* Cu1 La1 O3 (30-2) [P2_1/c]: r2SCAN+U surface formation energy 0.75 J/m2
* Bi1 Ca3 Te2 (01-12) [P-3m1]: r2SCAN+rVV10 surface formation energy 0.46 J/m2
* CaNb2CN2 [P63/mmc]: DFT (r2SCAN) V/N 12.1 A^3/atom
* Al1 B2 Co1 O6 [R-3], temperature: 300, grain: 20: Boltzmann equation in r2SCAN direction-averaged lattice contribution to the thermal conductivity at 300 K from Boltzmann transport theory at the r2SCAN level 47.72 W/(m·K), lattice contribution to the thermal conductivity along the least conducting axis at 300 K, calculated by solving the BTE with the r²SCAN functional 40.99 W/(m·K), κ_L anisotropy (max/min) at 300 K from the r²SCAN phonon BTE 1.25, mean fractional phonon linewidth at T = 300 K from r²SCAN Boltzmann transport calculations 0.48 %, fraction of the phonon thermal conductivity carried by interband tunneling at 300 K (r2SCAN BTE) 0.61 %, average lattice thermal conductivity at 300 K for a grain size of 20 nm (r2SCAN) 13.7 W/(m·K)
* TiTaO3N [P21]: DFT (r2SCAN) incompressibility 246 GPa
* Ba2WO5 [P4mm]: DFT (r2SCAN) (remark: without LO-TO splitting) highest phonon wavenumber at q = 0 (without LO–TO splitting) 778 cm⁻¹
* O4 Pt1 Zn2 [Imma]: r2SCAN's bands and phonons, by Fröhlich's formula Fröhlich coupling constant α of the more strongly coupled carrier (r2SCAN phonons) 1.9
* Be1 Mg1 Si1 (210) [F-43m]: DFT (r2SCAN) surface formation energy 1.15 J/m2
* o-MgB12C2 (101): DFT (r2SCAN) ionisation energy 3.70 eV
* In1 Li1 Te4 Zn2 [Cmcm]: DFT (r2SCAN) magnetic moment 0.00 μB per atom
* Ba2 Hf1 Te4 [Pbam]: hybrid DFT (HSE06) calculated minimum vertical gap between the valence and conduction bands 1.05 eV
* CaSc4B4ON2 [P3m1]: DFT (r2SCAN) incompressibility 183 GPa
* C [Fd-3m]: DFT (r2SCAN) ρ 3.54 g/cc, formation energy ΔE_cp relative to the most competing phases 113 meV/atom, E_coh per atom 7.50 eV atom⁻¹ [measured: density 3.515 g/cm³ (diamond, 293 K), cohesive energy 709 kJ/mol (diamond, 0 K)]
* YNb3S6 [P6322], start: r²SCAN, carriers: electrons: G0W0@r2SCAN, with spin-orbit coupling where it matters, averaged at 300 K, over all directions G0W0 avg. electron mass m* 0.66 m_0
* B1 Li1 N4 Si2 [Pmn2_1]: DFT (r2SCAN) formation energy per atom -1.21 eV atom⁻¹
* Cs2 Te3 Ti1 [Cmcm]: r2SCAN+rVV10 incompressibility 18 GPa
* Sn3GeS4 [R3]: r2SCANh calculated E_gap 2.07 eV [measured: Ge0.25Sn0.75S (Pnma): band gap 1.27 eV (nanostructure, diffuse reflectance)]
* Cu3SeS2 [Imm2], spin-orbit: if heavy: DFT (r2SCAN) r2SCAN resistivity of a square wire of width 8 nm at 300 K, including any spin-orbit correction 29.3 uOhm cm
* C2 Mn1 Y1 (010) [Cmcm]: DFT (r2SCAN) surface formation energy 1.44 J/m2
* Ag2 Fe1 O12 P3 Zn2 [C2/c]: r2SCAN+U incompressibility 132 GPa
* Zr4MoSi3 [I4/mcm]: DFT-PBEsol ρ 6.39 g/cc, formation energy ΔE_cp relative to the most competing phases 22 meV/atom, density of states at the Fermi energy 0.51 per eV per atom
* anticotunnite Li2O (011): DFT (r2SCAN) surface formation energy 0.83 J/m2
* Ga1 In1 K2 Sn4 [Cc], temperature: 600, bands: hse06, carriers: holes, doping: 19: AMSET without the carriers' screening of phonons (r2SCAN's bands fitted to HSE06's, with spin-orbit coupling) fraction of hole scattering due to polar phonons in the pure crystal at 600 K 69 %, 1/τ_POP (holes, pure crystal, 600 K) 16.7 per ps, Seebeck coefficient calculated with AMSET at 600 K and a hole concentration of 10¹⁹ cm⁻³ 341 uV/K
* Bi2 Li5 Mg1 Sb1 Sr1 [R3m], temperature: 600, bands: hse06, carriers: electrons, doping: 19: strained cells' stresses (r2SCAN+rVV10) longitudinal modulus used as AMSET input 65 GPa